DFT results

- Cs$_{2}$MgSnTe$_{4}$ (I$\bar{4}$2m, no. 121): PBEsol conduction-band effective mass 0.41 m_e
- CsPtO$_{6}$I (P312, no. 149): TM conduction-band effective mass 1.62 m_e
- C$_{7}$H$_{9}$NO$_{2}$S (P1, no. 1), at 1 GPa: HSE06+D3 (remark: doubtful) conduction-band effective mass 1.99 m_e
- Li2BeSiTe4 (P1), +1.5% biaxial strain in the (001) plane: PBEsol+D3 conduction-band effective mass 0.51 m_e
- wurtzite ZnTe (P6$_{3}$mc, no. 186), -2.4% biaxial strain in the (10-10) plane, other dimensions held: r²SCAN conduction-band effective mass 0.20 m_e [measured: unstrained ZnTe (F-43m): electron mass = 0.13 m_e]
- IF$_{3}$ (P$\bar{1}$, no. 2): rev-vdW-DF2 (remark: doubtful: it relaxed to a cell whose proportions differ from the given one's by over 8%) conduction-band effective mass 2.16 m_e
- Ti$_{3}$SnO$_{8}$ (P2, no. 3), +1.5% uniaxial strain along [100], other dimensions held: GFN1-xTB (tight binding) conduction-band effective mass 2.57 m_e
- YScO4 (Cm), +1% biaxial strain in the (001) plane: PBEsol (remark: doubtful) conduction-band effective mass 4.30 m_e
- tetragonal scheelite BiVO$_{4}$ (I4$_{1}$/a, no. 88): r²SCAN conduction-band effective mass 1.12 m_e
- ordered In$_{0.75}$Ga$_{0.25}$Te, freestanding sheet, -1.5% uniaxial strain along a shortest lattice vector: r²SCAN (remark: doubtful) conduction-band effective mass 0.20 m_e
- Na4ZnAs2 (R-3m): vdW-DF-cx conduction-band effective mass 0.16 m_e
- AuCd$_{2}$AlTe$_{4}$ (I$\bar{4}$2m, no. 121): PBEsol conduction-band effective mass 0.04 m_e
- K2Ga2As3 (P21/c), +1.5% uniaxial strain along [100]: PBEsol conduction-band effective mass 0.16 m_e
- Cs$_{2}$Ba$_{2}$PAs (P4mm, no. 99): PBEsol conduction-band effective mass 0.29 m_e
- Pb$_{7}$SSe$_{4}$Te$_{2}$ (R$\bar{3}$m, no. 166), +1.6% uniaxial strain along [11-20]: PBEsol (remark: doubtful: the gap is so narrow that the bands may be inverted) conduction-band effective mass 0.12 m_e
- C$_{14}$H$_{4}$S$_{12}$ (P$\bar{1}$, no. 2): r2SCAN+D3(BJ) (remark: doubtful) conduction-band effective mass 2.43 m_e
- gamma-GaSe (R3m, no. 160), +1% uniaxial strain along [11-20]: r2SCAN+D3(BJ) conduction-band effective mass 0.14 m_e [measured: unstrained GaSe (hexagonal, P63/mmc): electron mass = 1.6 m_e (along c)]
- Cu$_{2}$B$_{2}$S$_{3}$Se (Pc, no. 7): r²SCAN conduction-band effective mass 0.43 m_e
- Cu$_{2}$MnTiS$_{4}$ (Fmm2, no. 42): PBEsol conduction-band effective mass 0.74 m_e
- RbSc2TlSe4 (P-6m2), on the lattice of RbY2TlSe4: r²SCAN conduction-band effective mass 1.12 m_e
- AsSeF (P2$_{1}$, no. 4): r2SCAN+D3(BJ) conduction-band effective mass 0.57 m_e
- ordered Sn$_{1.5}$Si$_{1.5}$N$_{4}$ (C2, no. 5), +0.5% uniaxial strain along [001]: HSE06 conduction-band effective mass 0.29 m_e
- Ti$_{2}$Au$_{2}$AlGa (P$\bar{4}$m2, no. 115): MS1 (remark: doubtful) conduction-band effective mass 0.74 m_e
- KAlSe$_{2}$ (I4/mcm, no. 140), -2.4% biaxial strain in the (001) plane: r²SCAN (remark: doubtful) conduction-band effective mass 0.41 m_e
- LiCaLuF6 (P3), +1.6% uniaxial strain along [1-100]: SG4 (remark: doubtful: the differences between the cells may be largely numerical noise or rounding) conduction-band effective mass 0.56 m_e
- CaTiN$_{2}$ (P3m1, no. 156): HSE06 conduction-band effective mass 1.89 m_e
- Sc$_{2}$GaF$_{9}$ (P$\bar{3}$m1, no. 164), -3.6% uniaxial strain along [0001]: PBEsol (remark: doubtful) conduction-band effective mass 3.92 m_e
- C$_{6}$H$_{4}$F$_{4}$Br$_{2}$As$_{2}$ (P$\bar{1}$, no. 2): LDA conduction-band effective mass 2.04 m_e
- GdVO4 (I41/amd): r²SCAN conduction-band effective mass 1.09 m_e
- Na$_{2}$SnBrI$_{3}$ (I4mm, no. 107): N12 conduction-band effective mass 0.18 m_e
- Al$_{4}$Si$_{3}$GeO$_{14}$ (R$\bar{3}$m, no. 166): r²SCAN conduction-band effective mass 0.50 m_e
- Zn$_{2}$Al$_{2}$N$_{2}$SO (Pm, no. 6), on the lattice of Zn2Ga2N2SO: MS1 conduction-band effective mass 0.26 m_e